{"compound": "ZrSnGe2O8", "space_group": "P2/m, #10", "method": "DFT-PBEsol", "formation energy [eV/atom]": -2.1}
{"compound": "GeAsSe", "system": "atomically thin sheet, in-plane uniaxial ε = +1%, ⊥ shortest lattice translation", "method": "DFT-PBE", "ionisation energy [eV]": 5.7}
{"compound": "ZrSn2SiO8", "space_group": "Cmm2, #35", "method": "MACE-MPA-0 (machine-learned potential)", "formation energy [eV/atom]": -2.4}
{"compound": "intermetallic La2CoNi7Zn2", "space_group": "P-6m2, #187", "system": "+2% equibiaxial strain in (0001)", "method": "DFT-PBEsol", "unit-cell edge length a [Å]": 5.137, "c [Å]": 7.674, "mass density [g/cm³]": 8.316, "mean distance to the closest neighbouring atom [Å]": 2.500, "minimum distance from Zn to its nearest neighbors [Å]": 2.439, "maximum first-shell Zn–neighbour separation r_max [Å]": 2.456}
{"compound": "CsNiHfF7", "space_group": "Cmcm", "method": "PBE+U", "total magnetic moment per atom [μB per atom]": 0.2}
{"compound": "Cd2STe", "space_group": "P-4m2", "method": "LDA+U", "theoretical E_g^dir [eV]": 0.387}
{"compound": "Sr2VSnS6", "space_group": "P-3m1", "system": "at 1.5 GPa", "method": "DFT-PBEsol", "unit-cell edge length a [Å]": 6.507, "c [Å]": 5.795, "mass density [g/cm³]": 4.199, "mean distance to the closest neighbouring atom [Å]": 2.582, "minimum distance from Sr to its nearest neighbors [Å]": 3.255, "maximum first-shell Sr–neighbour separation r_max [Å]": 3.326}
{"compound": "Sb2SeTe2", "system": "atomically thin sheet, under an in-plane biaxial strain of +3%", "method": "DFT (LDA)", "strain energy [meV/atom]": 13.32, "mean in-plane 2D stress (positive = tensile) [N/m]": 2.290}
{"compound": "CsCl-type HfRu", "system": "-2% equibiaxial strain in (110)", "method": "MACE-MPA-0 (machine-learned potential)", "strain energy [meV/atom]": 14.26, "avg. in-plane stress (+ = tension) [GPa]": -6.865}
{"compound": "rock-salt VC", "system": "-0.8% equibiaxial strain in (001)", "method": "DFT-PBE", "mean atomic volume [Å3/atom]": 9, "observed": "unstrained VC (Fm-3m): volume = 9.14 Å³/atom (diffraction)"}
{"compound": "Bi2RuFeO6", "space_group": "C2/m", "method": "MACE-MPA-0 (machine-learned potential)", "bulk elastic modulus [GPa]": 106}
{"compound": "Hf3CN2", "space_group": "C2/m", "method": "optB88-vdW", "formation energy [eV/atom]": -1.9}
{"compound": "yttrium scandium indium nitride YSc2InN4", "space_group": "P2/m, #10", "system": "+2.4% equibiaxial strain in (001)", "method": "DFT (r2SCAN)", "directional harmonic mean hole mass ⟨1/m_h*⟩⁻¹ [mₑ]": 0.423, "strain energy [meV/atom]": 18.22, "avg. in-plane stress (+ = tension) [GPa]": 9.592}
{"compound": "GeSi5", "space_group": "P3m1", "system": "+2.25% biaxial strain in the (0001) plane", "method": "GFN1-xTB (tight binding)", "mean atomic volume [Å3/atom]": 23}
{"compound": "NbWSe4", "space_group": "P-6m2", "system": "-1.2% biaxial strain in the (0001) plane", "method": "PBE+D3(BJ)", "remark": "without LO-TO splitting", "ω_max(Γ) [1/cm]": 321}
{"compound": "mercury zinc sulfide HgZnS2", "space_group": "Cm, #8", "method": "SevenNet-l3i5 (machine-learned potential)", "formation energy [eV/atom]": -0.4}
{"compound": "intermetallic AuCuPtSn", "space_group": "F-43m, #216", "method": "DFT-PBE", "formation energy [eV/atom]": -0.1}
{"compound": "strontium zirconium ruthenium oxide Sr2ZrRuO6", "space_group": "P4/mmm, #123", "system": "uniaxially strained by -1.5% along [001]", "method": "DFT-PBEsol", "remark": "doubtful", "largest on-site spin moment [Bohr magnetons]": 0.188, "strain energy [meV/atom]": 2.753}
{"compound": "ScInAlN3", "space_group": "Cm", "system": "Cm order with 29% unlike pairs", "method": "DFT-PBE", "mean atomic volume [Å3/atom]": 13}
{"compound": "intermetallic Co5PdNi", "space_group": "Cm, #8", "system": "+2% equibiaxial strain in (001)", "method": "EAM (force field)", "strain energy [meV/atom]": 4.038, "avg. in-plane stress (+ = tension) [GPa]": 2.516}
{"compound": "Li2Cu2NCl", "space_group": "Immm", "system": "+0.5% biaxial strain in the (010) plane", "method": "DFT-PBEsol", "mean atomic volume [Å3/atom]": 16}
{"compound": "WSSe", "system": "sheet", "method": "PBE0@PBE", "theoretical E_g^dir [eV]": 2.869}
{"compound": "molybdenum oxide MoO3", "space_group": "Pna2_1, #33", "system": "under +0.75% shear between [001] and [010]", "method": "DFT (r2SCAN)", "m_e* [mₑ]": 0.50}
{"compound": "Sr2Fe2OS2F2", "space_group": "I4/mmm, #139", "system": "uniaxially strained by +1% along [100]", "method": "PET-OMat-S (machine-learned potential)", "mean atomic volume [Å3/atom]": 17, "observed": "unstrained Sr2Fe2OS2F2 (I4/mmm): volume = 16.32 Å³/atom (293 K, diffraction)"}
{"compound": "PbCaTi2O6", "space_group": "P4/mmm", "system": "at 4.5 GPa", "method": "r2SCAN+rVV10", "mean atomic volume [Å3/atom]": 11}
{"compound": "vanadium aluminum oxide VAl3O6", "space_group": "R3, #146", "method": "DFT-PBE", "largest on-site spin moment [Bohr magnetons]": 1.776}
{"compound": "yttrium oxide Y2O3", "space_group": "P6/mmm, #191", "system": "relaxed from P321", "method": "DFT (LDA)", "mean atomic volume [Å3/atom]": 18, "observed": "Y2O3 (Ia-3): volume = 14.89 Å³/atom (diffraction)"}
{"compound": "magnesium indium aluminum oxide MgInAlO4", "space_group": "R3m, #160", "method": "DFT (r2SCAN)", "lowest optical phonon frequency at Γ (imaginary shown as negative) [1/cm]": 124.0}
{"compound": "intermetallic IrCuAl3", "space_group": "P3m1, #156", "method": "PET-OMat-S (machine-learned potential)", "bulk elastic modulus [GPa]": 132}
{"compound": "scandium gallium aluminum nitride ScGa2AlN4", "space_group": "Pm, #6", "system": "uniaxially strained by +2% along [010]", "method": "revPBE", "remark": "doubtful", "directional harmonic mean hole mass ⟨1/m_h*⟩⁻¹ [mₑ]": 4.707}
{"compound": "NaInClI", "space_group": "P4/mmm, #123", "method": "HSE06@PBE", "theoretical E_gap [eV]": 1.2}
{"compound": "BO2N", "space_group": "Pmm2", "method": "PBE+D3", "theoretical E_g^dir [eV]": 0.345}